DFT results

- monoclinic AuO2Sr (C2/m, monoclinic): GW (G₀W₀@LDA) computed band gap 3.05 eV
- hexagonal B3ReU (P6_3/mmc, hexagonal), +0.8% [11-20] uniaxial strain: PBEsol lowest optical phonon at the zone centre (negative if imaginary) 122.9 cm⁻¹
- hexagonal N (nitrogen) (P6_3/mmc, hexagonal), under an applied pressure of 0.5 GPa: rev-vdW-DF2 mean electron effective mass 1.61 m_e
- trigonal Br2La2Sn (P-3m1, trigonal): HSE06+D3(BJ) computed band gap 0.39 eV
- monoclinic Co2Cu3Pt3 (Pm, monoclinic): LDA density of states within about 0.2 eV of the Fermi level 0.949 states/eV per atom, spin polarisation near the Fermi level -55.01 %, largest spin moment on one atom 1.743 μB
- hexagonal Ne (neon) (P6_3/mmc, hexagonal): HSE06+D3 computed band gap 14.73 eV; vs experimental value: Ne (solid, Fm-3m): band gap = 21.4 eV (between occupied and unoccupied single-particle bands)
- orthorhombic HgSe3TeZn3 (Imm2, orthorhombic): HSE06 volume 26.0 Å³/atom
- Cr4CP3 (C2), at 8 GPa: optB88-vdW density of states within about 0.4 eV of the Fermi level 0.633 states/eV per atom
- trigonal AlLuSi2 (P-3m1, trigonal): r2SCAN lowest optical phonon at the zone centre (negative if imaginary) 72.86 cm⁻¹
- orthorhombic AlAs6Ga4In (Pmm2, orthorhombic), cell parameters taken from InGa4AlP6: vdW-DF computed band gap 1.43 eV
- rhombohedral Cl6LiNaPb2 (R3, rhombohedral), R3 ordering, 12% unlike pairs: r2SCAN density 3.979 g/cm³, mean distance to the nearest neighbour 2.682 Å, lattice constant a 7.125 Å, lattice constant c 37.42 Å
- trigonal Se5Sn6Te (P-3m1, trigonal): LDA computed band gap 0.00 eV
- tetragonal Cl6KRbZr (I-4, tetragonal): PET-OMAD-S+D3(BJ) (machine-learned potential) shear modulus (Hill average) 6.99 GPa, Young's modulus (Hill average) 18.62 GPa, elastic constant C11 33.71 GPa, elastic constant C12 8.16 GPa, elastic constant C13 14.44 GPa, elastic constant C33 24.70 GPa
- tetragonal GeO4Ti (I-4m2, tetragonal): LAK (remark: doubtful: it includes the strain energy of another functional's geometry) formation energy -2.59 eV/atom
- Sr10N4SeS3 (P1): HSE06 computed smallest direct gap 1.729 eV, shear modulus (Hill average) 25.50 GPa, Young's modulus (Hill average) 65.48 GPa, Poisson's ratio (Hill average) 0.284, longitudinal speed of sound in a polycrystal 4.584 km/s, transverse speed of sound in a polycrystal 2.518 km/s
- tetragonal CeNiSi (I4_1md, tetragonal): r2SCAN formation energy -0.73 eV/atom
- C10H12Br2CuN4O2 (P-1), at 2 GPa: rVV10 volume 9.7 Å³/atom; vs experimental value: C10H12Br2CuN4O2 (P-1) at ambient pressure: volume = 10.84 Å³/atom (123 K, diffraction)
- MgSc2SnN4 (Pmm2): r2SCAN formation energy -1.21 eV/atom
- Mg2Fe2Ge2N (C2/m): PBEsol density of states within about 0.2 eV of the Fermi level 0.483 states/eV per atom
- tetragonal Al3Co4 (I4/mmm, tetragonal): HLE17 net magnetic moment 0.70 μB/atom
- Sc3TaCo4 (P4/mmm): LDA (remark: doubtful: it includes the strain energy of another functional's geometry) formation energy -0.36 eV/atom
- cubic Ir2Ti (Fd-3m, cubic): HSE06 computed band gap 0.00 eV
- Nb4Mo (R-3m): PBEsol (remark: without LO-TO splitting) highest zone-center phonon frequency 224 cm-1
- tetragonal Hg3Pb3S2Te4 (P4mm, tetragonal): PET-OMat-S (machine-learned potential) volume 31.0 Å³/atom
- tetragonal AgAuRh6Zn4 (I4/mmm, tetragonal): HSE06 computed band gap 0.00 eV
- tetragonal Na2SiTe4Zn (I-4, tetragonal): r2SCAN mean electron effective mass 1.32 m_e
- monoclinic C14H10 (P2_1, monoclinic), under an applied pressure of 3 GPa: non-SCC DFTB+LJ (tight binding) computed band gap 3.35 eV
- tetragonal AlCaIn2Mn (P4/mmm, tetragonal): r2SCAN (remark: not the ground state; doubtful) density of states within about 0.2 eV of the Fermi level 0.253 states/eV per atom
- Sc3TiSn2N2 (P3m1), -1.6% biaxial strain in the (0001) plane: r2SCAN+D3(BJ)-ATM density of states within about 0.2 eV of the Fermi level 0.365 states/eV per atom, energy relative to the unstrained cell 7.641 meV/atom, mean in-plane stress, positive in tension -4.937 GPa
- monoclinic Pb7Se6Te (C2/m, monoclinic): HSE06 computed band gap 0.85 eV
- CrIr (P4/mmm): PBEsol volume 12.8 Å³/atom
- tetragonal zircon BiVO4 (I41/amd), +2.25% uniaxial strain along [001]: PET-OMAD-S+D3(BJ) (machine-learned potential) energy relative to the unstrained cell 4.586 meV/atom, uniaxial stress, positive in tension 4.532 GPa